{"compound": "monoclinic Pd5Sb2", "space_group": "C2/m, monoclinic", "method": "r2SCAN", "volume [Å³ per atom]": 17.0, "lab value": "Pd5Sb2 (P63cm): volume 16.54 Å³/atom (diffraction)"}
{"compound": "monoclinic Na4CuPoO6", "space_group": "C2/c, monoclinic", "method": "r2SCAN", "volume [Å³ per atom]": 12.3}
{"compound": "tetragonal TiGeTe", "space_group": "P4/nmm, tetragonal", "method": "r2SCAN+rVV10", "volume [Å³ per atom]": 20.8}
{"compound": "rhombohedral BiMg2ZrO6", "space_group": "R3, rhombohedral", "method": "r2SCAN", "volume [Å³ per atom]": 12.0}
{"compound": "tetragonal RbTlGeI4", "space_group": "I4mm, tetragonal", "method": "r2SCAN+rVV10", "volume [Å³ per atom]": 42.1}
{"compound": "rhombohedral BaZrAs2", "space_group": "R3m, rhombohedral", "method": "r2SCAN+rVV10", "volume [Å³ per atom]": 26.8}
{"compound": "orthorhombic Nb2VIr", "space_group": "Ama2, orthorhombic", "method": "r2SCAN", "volume [Å³ per atom]": 15.9}
{"compound": "CsGaCl3", "space_group": "P-1", "method": "r2SCAN+rVV10", "volume [Å³ per atom]": 31.1}
{"compound": "Y3RuIr2", "space_group": "P-3m1", "method": "r2SCAN", "volume [Å³ per atom]": 19.8}
{"compound": "monoclinic K4Sr2SiP4", "space_group": "Cc, monoclinic", "method": "r2SCAN+rVV10", "volume [Å³ per atom]": 28.4}
{"compound": "orthorhombic RbTmMgTe3", "space_group": "Cmcm, orthorhombic", "method": "r2SCAN+rVV10", "volume [Å³ per atom]": 34.6}
{"compound": "Sc6SnGe2Se3", "space_group": "C2/m", "method": "r2SCAN", "volume [Å³ per atom]": 21.6}